[rev-vdW-DF2] Tc2N [P63/mmc, No. 194]: volume per atom = 11.2 A^3/atom
[r2SCAN] Au6Cd8Al [R-3, No. 148]: volume per atom = 20.7 A^3/atom
[r2SCAN] Ca3Au [Pnma, No. 62]: volume per atom = 32.9 A^3/atom [expt.: volume 33.03 Å³/atom (diffraction)]
[r2SCAN] pyrochlore Lu2V2O7 [Fd-3m, No. 227]: volume per atom = 11.0 A^3/atom